Simulation summary

cubic Sr₂HfFeO₆ (space group Fm-3m), ↑↓↑↓ spin stacking of (111) planes | PBE | average volume per atom: 12.4 Å^3/atom
hexagonal GaAlB₂N₄ (space group P-6m2), under 2 GPa pressure | PBE+D3(BJ) | average volume per atom: 10.7 Å^3/atom
orthorhombic BST50 (BaSrTi₂O₆) (space group Amm2), biaxial ε∥ = +1%, (010) plane | rigid-ion Morse (force field) (remark: doubtful) | average volume per atom: 12.6 Å^3/atom
CsNiCl3 (space group P63/mmc), +1.2% uniaxial strain along [0001] | PBEsol+U | average volume per atom: 25.9 Å^3/atom; vs observed: unstrained CsNiCl3 (P63/mmc): volume = 25.93 Å³/atom (100 K, diffraction)
orthorhombic La₂LuAl₃Se₉ (space group Cmmm), under 6 GPa pressure | PET-OMat-S (machine-learned potential) | average volume per atom: 22.3 Å^3/atom
monoclinic InAlGaAs₃ (space group Cm) | PET-MAD-S 1.6 (machine-learned potential) | average volume per atom: 24.7 Å^3/atom
tetragonal CeRu₂Si₂ (space group I4/mmm), biaxial ε∥ = -1%, (100) plane | MACE-MPA-0 (machine-learned potential) | average volume per atom: 17.1 Å^3/atom; vs observed: unstrained CeRu2Si2 (I4/mmm): volume = 17.15 Å³/atom (diffraction)
alpha-manganese sulfide | PBE (remark: not the ground state) | average volume per atom: 16.5 Å^3/atom; vs observed: volume = 17.82 Å³/atom (diffraction)
orthorhombic YScGaN₃ (space group Imm2) | r²SCAN+rVV10 | average volume per atom: 11.9 Å^3/atom
K3Sb (space group P63/mmc) | revPBE | average volume per atom: 45.8 Å^3/atom; vs observed: volume = 42.02 Å³/atom (diffraction)
Ti3Ta5C4 (space group P3m1), -1.5% uniaxial strain along [0001] | PBEsol | average volume per atom: 13.0 Å^3/atom
rhombohedral Ga₂NP (space group R3m) | PBEsol | average volume per atom: 15.6 Å^3/atom
monoclinic MgCuO₂ (space group Cm) | MACE-MPA-0 (machine-learned potential) | average volume per atom: 12.0 Å^3/atom
Si2CGe (space group P3m1) | rev-vdW-DF2 | average volume per atom: 15.6 Å^3/atom
orthorhombic silica (SiO₂) (space group Ima2) | PBE | average volume per atom: 18.5 Å^3/atom; vs observed: SiO2 (P3221): volume = 12.55 Å³/atom (diffraction)
MgZn6O7 (space group R3m) | PBEsol | average volume per atom: 11.8 Å^3/atom